{"formula": "Sr5CaO6", "sg": "C2/m", "case": "sulfur at the oxygen position (S(O)) (site 2 of 2), site fraction 1/24", "xc": "evGW@r2SCAN", "theoretical widest DOS gap near the Fermi level EF [eV]": 5.200, "theoretical energy of the lowest unoccupied state relative to the highest occupied state [eV]": 5.200}
{"formula": "CaRuB", "sg": "P4/nmm", "xc": "r2SCAN meta-GGA", "formation energy from the elements [eV per atom]": -0.36}
{"formula": "chalcopyrite AgAlSe2", "case": "iron at the aluminum position (Fe(Al)), site fraction 1/8", "xc": "DFT-LDA", "net spin magnetization integrated over the cell [μ_B]": 5, "highest spin magnetic moment among all atomic sites [μ_B]": 3.615}
{"formula": "KHTeOF4", "sg": "P2_1", "case": "neutral fluorine-site vacancy (V(F)) (site 3 of 4), 32 atoms/cell", "xc": "HSE06 hybrid DFT", "theoretical widest DOS gap near the Fermi level EF [eV]": 3.111, "theoretical energy of the lowest unoccupied state relative to the highest occupied state [eV]": 2.223, "net spin magnetization integrated over the cell [μ_B]": 1}
{"formula": "VWPd", "sg": "P4/nmm", "xc": "DFT (PBEsol)", "incompressibility [GPa]": 233}
{"formula": "NiAs-type ScTe", "sg": "P6_3/mmc", "xc": "DFT (PBEsol)", "mean density of states in a window of roughly ±0.4 eV centred on EF [states/eV per atom]": 0.797}
{"formula": "TaN", "sg": "P-62m", "case": "gallium at the tantalum position (Ga(Ta)) (6-fold site), site fraction 1/18", "xc": "HSE06 hybrid DFT", "energy of substitution [eV]": 4.59}
{"formula": "G-phase Ti6Ni7Al16", "case": "neutral nickel-site vacancy (V(Ni)) (site 2 of 2), 29 atoms/cell", "xc": "v2-sregTM", "mean density of states in a window of roughly ±0.4 eV centred on EF [states/eV per atom]": 0.445}
{"formula": "NaCaClBr2", "sg": "Cmcm", "case": "neutral sodium antisite on the calcium site (Na(Ca)), 30 atoms/cell", "xc": "TASK", "net spin magnetization integrated over the cell [μ_B]": 1, "highest spin magnetic moment among all atomic sites [μ_B]": 0.115}
{"formula": "(110)-oriented TaWGe2Si2 surface", "sg": "P4/mmm", "case": "4.6 Å thin film", "xc": "r2SCAN meta-GGA", "E_surf [J/m2]": 1.89}
{"formula": "NiAs-type TiSe", "case": "rhenium at the titanium position (Re(Ti)), site fraction 1/18", "xc": "optB88-vdW", "mean density of states in a window of roughly ±0.4 eV centred on EF [states/eV per atom]": 0.770}
{"formula": "PtSi2", "sg": "Fm-3m", "case": "Zn substituting for Pt, 1 in 16", "xc": "DFT (PBEsol)", "mean density of states in a window of roughly ±0.4 eV centred on EF [states/eV per atom]": 0.349}
{"formula": "ScTe4", "case": "(100)-oriented slab, ~13 Å thick", "xc": "DFT (PBEsol)", "ionisation energy [eV]": 5.05}
{"formula": "CdSn7O8", "sg": "P4mm", "case": "lithium at the tin position (Li(Sn)) (site 1 of 7), site fraction 1/14", "xc": "r2SCAN+D3(BJ)", "mean density of states in a window of roughly ±0.4 eV centred on EF [states/eV per atom]": 0.137}
{"formula": "Mo3S3Se2Te", "sg": "P3m1", "case": "phosphorus at the tellurium position (P(Te)), site fraction 1/4", "xc": "r2SCAN+D3(BJ)", "a-axis length [Å]": 3.265, "length of lattice vector c [Å]": 19.02, "average distance from the dopant site to its 3 nearest neighbors [Å]": 2.432, "relative change in mean atomic volume [%]": -1.640}
{"formula": "(110)-oriented WCo3Al2 surface", "sg": "P4/mmm", "case": "5.8 Å thin film", "xc": "r2SCAN meta-GGA", "mean NN distance [Å]": 2.438, "extent of the slab's atomic coordinates along the surface normal [Å]": 4.175, "smallest interatomic separation [Å]": 2.399}
{"formula": "(001)-oriented PtCuAl4 surface", "sg": "C2/m", "case": "7.0 Å thin film", "xc": "HSE06 hybrid DFT", "theoretical energy gap [eV]": 0.00}
{"formula": "HfSiO4", "sg": "I41/amd", "case": "Cd substituting for Si, 1 in 6", "xc": "r2SCAN meta-GGA", "net spin magnetization integrated over the cell [μ_B]": 1.999, "highest spin magnetic moment among all atomic sites [μ_B]": 0.449}
{"formula": "TaZn3", "sg": "P4/mmm", "case": "aluminum at the zinc position (Al(Zn)) (next to 4 Ta and 8 Zn), site fraction 1/24", "xc": "r2SCAN+SOC", "remark": "doubtful: it includes the strain energy of another functional's geometry", "energy of substitution [eV]": 0.09}
{"formula": "pyrochlore Ca2Sb2O7", "case": "neutral antimony-site vacancy (V(Sb)), 44 atoms/cell", "xc": "r2SCAN meta-GGA", "theoretical widest DOS gap near the Fermi level EF [eV]": 1.657, "experiment": "undoped Ca2Sb2O7 (weberite, Imma): band gap = 3.9 eV"}
{"formula": "IrAl3", "sg": "P63/mmc", "case": "Ga substituting for Al (11-fold site), 4.17% Ga", "xc": "r2SCAN meta-GGA", "mean density of states in a window of roughly ±0.4 eV centred on EF [states/eV per atom]": 0.195}
{"formula": "alpha-NaVO3", "xc": "DFT (PBEsol)", "average volume per atom [A^3/atom]": 14.1, "experiment": "NaVO3 (Cc): volume = 13.74 Å³/atom (diffraction)"}
{"formula": "Nb3V3IrAu", "sg": "R3", "xc": "HSE06 hybrid DFT", "average volume per atom [A^3/atom]": 15.5}
{"formula": "(101)-oriented Ru4CuAl5 surface", "sg": "P4/m", "case": "11.0 Å thin film", "xc": "DFT (PBEsol)", "mean density of states in a window of roughly ±0.2 eV centred on EF [states/eV per atom]": 0.463}
{"formula": "(10-10)-oriented TaRu5 surface", "sg": "P-62m", "case": "16.4 Å thin film", "xc": "AM05", "remark": "doubtful: it includes the strain energy of another functional's geometry", "E_surf [J/m2]": 3.43}
{"formula": "(10-10)-oriented ScZr2Zn6 surface", "sg": "P6/mmm", "case": "6.4 Å thin film", "xc": "r2SCAN meta-GGA", "E_surf [J/m2]": 1.80}
{"formula": "TaIr7", "sg": "Fm-3m", "case": "neutral Ta vacancy, 32-atom cell", "xc": "r2SCAN meta-GGA", "mean density of states in a window of roughly ±0.4 eV centred on EF [states/eV per atom]": 0.752}
{"formula": "orthorhombic CdP2", "case": "iron at the cadmium position (Fe(Cd)), site fraction 1/8", "xc": "r2SCAN+rVV10", "energy of substitution [eV]": 0.90}
{"formula": "(001)-oriented HfZrCuSi4 surface", "sg": "Cmcm", "case": "3.7 Å thin film", "xc": "DFT (PBEsol)", "E_surf [J/m2]": 1.79}
{"formula": "(100)-oriented MgAgCu surface", "sg": "P4/nmm", "case": "7.6 Å thin film", "xc": "DFT (PBEsol)", "E_surf [J/m2]": 1.29}
{"formula": "Hf3GaC", "sg": "Cmcm", "xc": "HSE06 hybrid DFT", "remark": "doubtful: it includes the strain energy of another functional's geometry", "formation energy from the elements [eV per atom]": -0.77}
{"formula": "ilmenite-type CuVO3", "sg": "R-3", "case": "antimony at the vanadium position (Sb(V)), site fraction 1/8", "xc": "r2SCAN+rVV10", "theoretical widest DOS gap near the Fermi level EF [eV]": 0.526, "theoretical energy of the lowest unoccupied state relative to the highest occupied state [eV]": 0.526}